DFT results

hybrid DFT (HSE06) predicts that ClMoNa3O4 [P4/nmm, tetragonal] has a unit-cell edge length a of 7.514 Å and a cell length c of 5.354 Å. As measured, it has a = 7.494, c = 5.341 Å (296 K, diffraction). HSE06+D3 gives InNbO4 [P2/c] a computed minimum vertical gap between the valence and conduction bands of 5.10 eV. optB86b-vdW predicts that AgBiP2Se6 [R-3, rhombohedral] has a unit-cell edge length a of 6.679 Å and a cell length c of 39.586 Å. In the lab, AgBiP2Se6 (R-3) shows a = 6.644, c = 39.636 Å (powder X-ray diffraction). rVV10 predicts that vacancy-ordered double perovskite dicesium tin hexaiodide (remark: the same as without the splitting, since it is a metal in rVV10) has a frequency of the highest optical mode at Γ with LO–TO splitting of 144 cm-1. HSEsol gives spinel zinc gallium oxide a G_iso of 92.1 GPa, a polycrystalline elastic modulus E of 241 GPa, an isotropic transverse contraction ratio of 0.309, a single-crystal elastic constant C11 of 289 GPa, a single-crystal elastic constant C12 of 171 GPa and a single-crystal elastic constant C13 of 171 GPa. As measured, it has a Young's modulus of 227 GPa (polycrystal). PBE+D3 gives yttrium monoaluminate perovskite a bulk modulus of 198 GPa. Experiment gives YAlO3 (Pnma) a bulk modulus of 204 GPa (room-temperature measured value quoted from Poirier). DFT-PBE gives InKS2 [C2/c, monoclinic] a unit-cell edge length a of 11.193 Å, a unit cell dimension b of 11.196 Å, a cell length c of 15.246 Å and a lattice angle β of 100.78 degrees. PBE0 predicts that strontium boride (SrB6) [Pm-3m, cubic] has a mean atomic volume of 10 Å³ per atom.